Computed values

HSE06 run on HfSn2S2Se4, As substituting for S in a sheet, 1 in 6 finished: calculated max. energy gap near EF = 0.971 eV, calculated E_LUMO − E_HOMO = 0.000 eV
PBEsol run on Sr3V2AsO7 (Cm), middle pair finished: calculated max. energy gap near EF = 0.862 eV, calculated E_LUMO − E_HOMO = 0.000 eV
HSE06 run on HgMnCd2Te4 (Pmm2) finished: calculated max. energy gap near EF = 1.419 eV, calculated E_LUMO − E_HOMO = 1.419 eV, largest single-site spin moment (m_max) = 4.601 Bohr magnetons
MS0 run on AlGa2InAs4 (I-42m), neutral point defect Li_i, 32-atom cell finished: calculated max. energy gap near EF = 0.915 eV, calculated E_LUMO − E_HOMO = 0.000 eV
r2SCAN run on Ga2HgS2Se2 (P1), neutral point defect V_Hg, 35-atom cell finished: calculated max. energy gap near EF = 1.554 eV, calculated E_LUMO − E_HOMO = 1.554 eV
HSE06 run on chalcopyrite MgSiAs2 (I-42d), point defect Pd_Si, 1 in 16 finished: calculated max. energy gap near EF = 0.524 eV, net magnetic moment of the simulation cell (spin only) = 2 Bohr magnetons, largest single-site spin moment (m_max) = 0.400 Bohr magnetons; vs experiment: undoped MgSiAs2 (I-42d): optical gap = 1.83 eV (at an unstated temperature)
DD-PBE0 run on InCuTe2 (I-42d), point defect Tl_In, 1 in 10 finished: calculated max. energy gap near EF = 0.537 eV, calculated E_LUMO − E_HOMO = 0.537 eV; vs experiment: undoped InCuTe2 (I-42d): band gap = 0.98 eV
HSE06 run on chalcopyrite SnZnP2, point defect Ge_Sn, 1 in 10 finished: calculated max. energy gap near EF = 1.728 eV, calculated E_LUMO − E_HOMO = 1.728 eV; vs experiment: undoped SnZnP2 (chalcopyrite, I-42d): band gap = 1.66 eV (at Γ)
DSH run on Ta2Bi4O11 (P-1), point defect Zn_Bi (site 3 of 4), 1 in 8 finished: calculated max. energy gap near EF = 2.586 eV, calculated E_LUMO − E_HOMO = 1.607 eV, net magnetic moment of the simulation cell (spin only) = 1 Bohr magnetons, largest single-site spin moment (m_max) = 0.186 Bohr magnetons
GW (G0W0@r²SCAN) run on Al3GaP4 (Amm2), neutral point defect V_P (next to 4 Al), 32-atom cell finished: calculated max. energy gap near EF = 1.146 eV, calculated E_LUMO − E_HOMO = 0.459 eV
HSE12 run on Sn3S4Se2, ultrathin sheet finished: calculated max. energy gap near EF = 2.300 eV, calculated E_LUMO − E_HOMO = 2.300 eV
HSE06 run on Sr2SnO4 (Cmce) finished: calculated max. energy gap near EF = 4.609 eV, calculated E_LUMO − E_HOMO = 4.609 eV; vs experiment: optical gap = 4.6 eV (roughly, at an unstated temperature, by optical absorption)